First-principles data

At the vdW-DF3-opt1 level, MgSrF2 (space group R-3m) shows an E_form of -2.5 eV per atom. In experiments on TiCaO3 (orthorhombic perovskite, Pnma), the smallest direct gap is 3.5 eV (Gamma-Gamma, approximate). At the PBEsol level, TiCaO3 (space group Imma) shows a calculated minimum direct energy gap of 2.329 eV. According to r2SCAN, ZnHg2Cd2S5 (space group I-4m2) has an E_form of -0.6 eV per atom. At the HSE06 level, Rh2PdAl (space group P4/mmm) shows an E_form of -0.6 eV per atom. At the rev-vdW-DF2 level, GaAl3In2Zn2Sr2 (space group C2) shows a density of states N(E) averaged over approximately E_F ± 0.2 eV of 0.304 states/eV per atom. As measured, CuYS2 (Pnma) has a volume of 21.06 Å³/atom (diffraction). At the r2SCAN+D3(BJ) level, CuYS2 (space group P-42_1m) shows a cell volume per atom of 20 A^3/atom. According to PBEsol+DMFT, NiPt (space group R-3m) (+0.5% (11-20) biaxial strain) has a largest long-lived d-shell local moment in the paramagnetic state of 0.537 μ_B, a largest instantaneous d-electron local moment of 1.057 μ_B and a quasiparticle mass enhancement of 2.410. According to PBEsol, ZrGeO4 (space group C222_1) has a mass per unit volume of 2.463 g/cm³, an average distance from each atom to its closest neighbor of 1.774 Å, an a of 8.501 Å, a unit-cell edge length b of 8.501 Å, a unit-cell edge length c of 8.504 Å and a mean distance between the zirconium site and the 4 closest atoms of 1.940 Å. According to PBEsol, Zr2MoAu (space group Fm-3m) has an electrical resistivity at 300 K of 20 uOhm cm. At the PBEsol level, Zn2ScLa (space group P4/mmm) shows a cell volume per atom of 21 A^3/atom. At the SevenNet-l3i5 (machine-learned potential) level, Cu2LuMg (space group Fm-3m) shows a v_L (polycrystal) of 3.895 km s⁻¹, a polycrystalline transverse sound velocity of 1.908 km s⁻¹ and a Debye temperature (elastic) of 247.2 K. At the LDA level, Mg2Cs2AsSb (space group P4mm) shows a calculated minimum direct energy gap of 0.998 eV. At the HSE06 level, Nb2Hf2TiTaSi4 (space group P2/m) shows a density of states N(E) averaged over approximately E_F ± 0.4 eV of 0.264 states/eV per atom, a maximum phonon frequency at Γ (simulation cell) of 483.5 cm^-1 and an excess enthalpy over a mechanical mixture of P4/m TaTiNb4Si4 and P4/m TaTiHf4Si4 of -6.333 meV/atom. According to BEEF-vdW, VCsCl6 (space group R-3) (remark: without LO-TO splitting) has a highest Γ-point phonon frequency of 326 cm^-1. According to PBEsol, CdAu2SiTe4 (space group I-42m) has a G_VRH of 16.35 GPa, a Young's modulus (Voigt–Reuss–Hill average) of 44.60 GPa, an elastic tensor component C11 of 69.32 GPa, an elastic tensor component C12 of 48.36 GPa, an elastic tensor component C13 of 48.35 GPa and an elastic tensor component C33 of 64.51 GPa. At the PBEsol level, In4As3P (space group Pm-3m) shows an E_form of 0.0 eV per atom.